| crystal | space group | case | theory | remark | result | experiment |
|---|---|---|---|---|---|---|
| tetragonal ordered Mg₁.₅Zn₀.₅Au | P4/mmm, #123 | - | r2SCAN+SOC | - | N(E) within ~0.2 eV of EF 0.266 states/eV per atom | - |
| monoclinic ordered Ge₀.₅Si₀.₅O₂ | Cm, #8 | boron incorporated on the germanium sublattice (BGe), with 25% boron | HSE06@PBE | - | calculated largest gap near EF 4.652 eV; calculated electronic gap between occupied and empty levels 1.859 eV; net spin magnetisation per cell 1 Bohr magnetons; maximum site-projected spin moment 0.260 Bohr magnetons | - |
| tetragonal LaRu₂GeP | I4mm, #107 | neutral lanthanum interstitial (Laᵢ), 25-atom host supercell | HSEsol | - | N(E) within ~0.4 eV of EF 0.264 states/eV per atom | - |
| tetragonal BaIrRhP₂ (100) surface | I4̄m2, #119 | slab thickness = 5.9 Å | DFT (PBEsol) | doubtful: the cells may differ in a second way, such as a distortion that only some of them made, so their differences needn't come from the stated change | γ_surf 1.26 J/m2 | - |
| monoclinic ordered In₀.₅Al₀.₅Sb | Pm, #6 | tin incorporated on the indium sublattice (SnIn) (site 3 of 3), 1 out of 12 | vdW-DF3-opt2 | - | calculated electronic gap between occupied and empty levels 0.000 eV | - |
| hexagonal Ca₃AgGa₃Sn₂ | P6̄2m, #189 | - | r2SCAN meta-GGA | - | mean atomic volume 23.5 Å3/atom | - |
| RbCd4P2As | R-3m | neutral Rb vacancy, 32-atom cell | HSE06 hybrid DFT | - | calculated largest gap near EF 0.540 eV; calculated electronic gap between occupied and empty levels 0.000 eV | - |
| rhombohedral CaLa₂P (112̄0) surface | R3̄m, #166 | slab thickness = 8.0 Å | r2SCAN meta-GGA | - | γ_surf 0.79 J/m2 | - |
| monoclinic Nb₂V₅Mo₅ | C2/m, #12 | neutral molybdenum antisite on the niobium site (Mo(Nb)), 36-atom host supercell | HSE06 hybrid DFT | - | N(E) within ~0.4 eV of EF 0.696 states/eV per atom | - |
| tetragonal Ca₂PdZn₇ | P4̄m2, #115 | - | AM05 | doubtful | N(E) within ~0.4 eV of EF 0.391 states/eV per atom | - |
| rhombohedral ordered InP₀.₅As₀.₅ | R3m, #160 | silicon incorporated on the phosphorus sublattice (SiP) (site 1 of 4), 1 out of 12 | PET-OMAD-S (machine-learned potential) | - | ΔE_sub 1.33 eV | - |
| Ca5Pt2 | P-1 | Sc substituting for Ca (10-fold site), 1 in 20 | HSEsol | - | N(E) within ~0.4 eV of EF 0.475 states/eV per atom | - |
| KHfO3 | C2/c | (010) surface, 11.4 Å film | HSE06 hybrid DFT | - | calculated smallest valence-to-conduction band gap at the same k-point 0.972 eV | - |
| ilmenite-type CuVO3 | R-3 | Y substituting for V, 1 in 8 | r2SCAN meta-GGA | - | ΔE_sub -1.11 eV | - |
| alpha-V2O5 | Pmmn | (100) surface, 3.5 Å film | HSE06 hybrid DFT | - | calculated Eg 4.53 eV | bulk V2O5 (orthorhombic Pmmn): optical gap = 2.11 eV (powder, 300 K, UV-vis diffuse reflectance) |
| Sr3Al2SnO9 | P-3m1 | - | DFT (PBEsol) | - | compression modulus 158 GPa | - |
| hexagonal AuInBi (112̄0) surface | P6₃mc, #186 | slab thickness = 9.0 Å | r2SCAN+SOC | - | N(E) within ~0.2 eV of EF 0.317 states/eV per atom | - |
| rhombohedral Mn₃Fe₄ | R3m, #160 | - | r2SCAN+rVV10 | not the ground state | N(E) within ~0.4 eV of EF 0.827 states/eV per atom; spin polarization near EF -60.67 %; maximum site-projected spin moment 3.694 Bohr magnetons | - |
| monoclinic NbWS₃Se | Pm, #6 | 2D form, 2 monolayers | HISS | doubtful | work function φ 5.94 eV | - |
| Mg2Cd2SeTe3 | Pmm2 | neutral Cd vacancy (next to 2 Se and 2 Te), 32-atom cell, from the pure elements | DFT (PBEsol) | - | formation energy 2.98 eV | - |
| monoclinic HfTi₃V₆Mo₄ | Cm, #8 | - | PET-MAD-S 1.6 (machine-learned potential) | - | E_f -0.03 eV/atom | - |
| bixbyite In₂O₃ | - | - | HISS | - | calculated largest gap near EF 3.543 eV; calculated electronic gap between occupied and empty levels 3.543 eV | band gap = 2.7 eV (bixbyite, indirect, from optical absorption, approximate) |
| monoclinic In₆N₂P₃Sb | Pm, #6 | - | r2SCAN meta-GGA | - | unit-cell edge length a 5.674 Å; length of lattice vector b 3.993 Å; c lattice constant 12.26 Å | - |
| orthorhombic MnPt₃Cu (001) surface | Cmcm, #63 | slab thickness = 7.7 Å | r2SCAN meta-GGA | not the ground state | work function φ 4.95 eV | - |
| stannite Cu₂CdSiTe₄ | - | zirconium incorporated on the copper sublattice (ZrCu), 1 out of 8 | HSE06 hybrid DFT | doubtful | net spin magnetisation per cell 0.250 Bohr magnetons; maximum site-projected spin moment 0.126 Bohr magnetons | - |
| orthorhombic Fe₂Pt₃Al | Cmmm, #65 | - | r2SCAN meta-GGA | - | total magnetic moment per atom 1.15 μB/atom | - |
| tetragonal Y₂Sb₄O₈BrCl | I4/mmm, #139 | - | DFT (PBEsol) | - | static dielectric constant 36.2 | - |
| orthorhombic La₂AgZn₄Ge₃ | C222, #21 | tin incorporated on the germanium sublattice (SnGe) (4-fold site), 1 out of 9 | TM | - | N(E) within ~0.4 eV of EF 0.292 states/eV per atom | - |
| CrRh5 | P-62m | - | HSE06 hybrid DFT | - | calculated Eg 0.00 eV | - |
| Ta4NiAl | P4/mcc | - | HSE06 hybrid DFT | - | N(E) within ~0.4 eV of EF 0.501 states/eV per atom | - |
| tetragonal MnFe₂Ni | P4mm, #99 | aluminum incorporated on the nickel sublattice (AlNi), 1 out of 9 | r2SCAN meta-GGA | doubtful: it includes the strain energy of another functional's geometry | ΔE_sub -1.19 eV | - |
| Cr₂Pd₂C | - | slab cut parallel to the (101̄1) plane, thickness: approx. 7 Å, indexing: ordered cell | PBEsol+DMFT | - | maximum PM-phase persistent d-shell moment 2.144 Bohr magnetons; maximum short-time (τ = 0) d-shell moment 2.779 Bohr magnetons | - |